MgV2O4 (I41/amd), at 2.5 GPa | DFT-r2SCAN | maximum atom-resolved spin moment: 1.748 Bohr magnetons [experiment: MgV2O4 (I41/amd) at ambient pressure: ordered moment = 0.7 μB (for V, neutron diffraction)]
Pb3NiN2O (P4/mmm, #123) | DFT-r2SCAN | average volume per atom: 18 Å³/atom
Mo2RhPt (Cmmm, #65) | DFT-r2SCAN | bulk modulus: 294 GPa
InGeP (P3m1, #156) | DFT-r2SCAN | average DOS within approximately ±0.2 eV of the Fermi level: 0.290 states/eV per atom | Fermi-surface average of v_F: 10.04 10⁵ m/s | total-energy difference E − E_P63mc: -34.23 meV atom⁻¹
Ba2MnZn2As2O2 (I4/mmm, #139), antiferromagnetic order between adjacent (101) planes | WC | theoretical bandgap: 0.0 eV
CrSi2 (chromium disilicide) (Fddd, #70), shear strain of +3.38% between the [010] and [100] directions | DFT-r2SCAN (remark: doubtful: the gap is so narrow that the bands may be crossed or inverted) | theoretical bandgap: 0.1 eV [experiment: unstrained CrSi2 (C40, P6222): band gap = 0.35 eV (thermal gap, resistivity and Hall effect)]
Zr2Hf2PtSe10 (P3m1, #156), +1.5% uniaxial strain parallel to [11-20] | HSE12s | theoretical bandgap: 0.6 eV
Ni3Al (trinickel aluminide) (I4/mmm, #139) | RPA@PBEsol (remark: doubtful: it includes the strain energy of another functional's geometry) | ΔH_f: -0.3 eV atom⁻¹ [experiment: Ni3Al (L1_2, Pm-3m): formation enthalpy = -36.6 kcal/mol, or -0.397 eV/atom]
wolframite-type iron tungstate, ε_biax = +0.75% in the (001) plane | MVS | average DOS within approximately ±0.4 eV of the Fermi level: 0.456 states/eV per atom | spin polarization P close to the Fermi level: -99.69 % | maximum atom-resolved spin moment: 3.772 Bohr magnetons [experiment: unstrained FeWO4 (P2/c): ordered moment = 4.75 μB (for Fe, 30 K, neutron powder diffraction)]
TiFe2Sn (P4/mmm) | MACE-MPA-0 (machine-learned potential) (remark: without LO-TO splitting) | highest Γ-point phonon frequency: 254 1/cm
V3WSi2C6 (P3m1, #156), P3m1 atomic arrangement with 33% mixed pairs | DFT-PBEsol | energy difference ΔE with respect to the P3m1 arrangement having 0% dissimilar-atom pairs: -13.25 meV atom⁻¹
Ag2ZnSnSeTe3 (Cm, #8) | PBEsol+D3(BJ) | ΔH_f: -0.1 eV atom⁻¹
Ru6Cu2IrCo6 (Cm, #8) | PET-OMat-S (machine-learned potential) (remark: not the ground state) | average volume per atom: 13 Å³/atom
Ni2AgSn (Amm2, #38) | vdW-DF-cx | average DOS within approximately ±0.2 eV of the Fermi level: 0.681 states/eV per atom
SrTiH4 (R-3m) | DFT-HSE06 | average DOS within approximately ±0.2 eV of the Fermi level: 0.189 states/eV per atom | VRH shear modulus G: 44.04 GPa | Young's modulus (Voigt–Reuss–Hill average): 110.1 GPa | C11: 116.4 GPa | C12: 46.32 GPa | C13: 40.29 GPa
PbCdSnSe3 (P3m1, #156) | DFT-HSE06 | average volume per atom: 27 Å³/atom
Cu2O (copper(I) oxide) (Fd-3m, #227) | DFT-PBEsol | average volume per atom: 24 Å³/atom [experiment: Cu2O (Pn-3m): volume = 12.97 Å³/atom (diffraction)]
In7PAs6 (R3m, #160) | MACE-MPA-0 (machine-learned potential) | lowest ω_opt(Γ) (< 0 if imaginary): 23.47 1/cm
Rb2HgRuF6 (Fm-3m, #225) | DFT-r2SCAN | ΔH_f: -2.2 eV atom⁻¹
In2Te3 (indium(III) telluride) (I41md, #109) | DFT-r2SCAN | average volume per atom: 42 Å³/atom [experiment: In2Te3 (F-43m): volume = 35.18 Å³/atom (diffraction)]
NbMo5 (P-3m1, #164) | DFT-r2SCAN | cell length a: 4.488 angstrom | unit cell dimension c: 5.492 angstrom | crystal density: 9.926 g/cc | average nearest-neighbor distance: 2.736 angstrom
In2Al4As3P3 (P3m1, #156), ε_biax = -1.5% in the (0001) plane | DFT-r2SCAN | harmonic mean of the directional hole effective masses: 0.297 m_e | strain energy E_s: 5.622 meV atom⁻¹ | average in-plane normal stress (+ tensile, − compressive): -2.606 GPa
LaFeO3 (lanthanum ferrite) (R-3c, #167), up-up-down-down antiferromagnetic order | DFT-r2SCAN (remark: doubtful) | relative energy ΔE (FM start = 0): -188.6 meV per Fe atom
Cd2LaNi (Cmcm, #63) | DFT-r2SCAN | average DOS within approximately ±0.2 eV of the Fermi level: 0.459 states/eV per atom
SrHgIn3 (I4mm, #107) | r²SCAN+D3(BJ)+SOC | ΔH_f: -0.5 eV atom⁻¹
MgNbRh2 (Fm-3m) | HISS | theoretical bandgap: 0.0 eV
CaPdSn6 (P4/mmm, #123) | DFT-r2SCAN | optical reflectivity at a wavelength of 589 nm: 67.60 % | n at 589 nm: 2.845 | 589 nm extinction coefficient: 4.510 | n at 193 nm: 0.546 | 193 nm extinction coefficient: 2.023
RuO2 (ruthenium(IV) oxide) (P42/mnm, #136), +1% (110) biaxial strain, out-of-plane dimension fixed | DFT-PBEsol | theoretical bandgap: 0.0 eV [experiment: unstrained RuO2 (P42/mnm): band gap = 0 eV (a metal, no gap)]
Ti3VCrN5 (R3m, #160), ε_biax = -1% in the (0001) plane | MGGAC | net magnetization: 0.3 Bohr magnetons per atom
Nb4Ag (I4/m, #87), lattice fixed to that of Mo4Ag | rev-vdW-DF2 | average DOS within approximately ±0.2 eV of the Fermi level: 0.911 states/eV per atom
SrNiF4 (Cmcm, #63) | WC | maximum atom-resolved spin moment: 1.716 Bohr magnetons
ScMnGe (I4/mmm, #139) | DFT-PBEsol | Poisson's ratio (Hill): 0.254 | polycrystalline longitudinal sound velocity: 5.850 km s⁻¹ | shear sound speed (polycrystalline): 3.358 km s⁻¹ | Debye temperature from elastic wave velocities: 440.9 K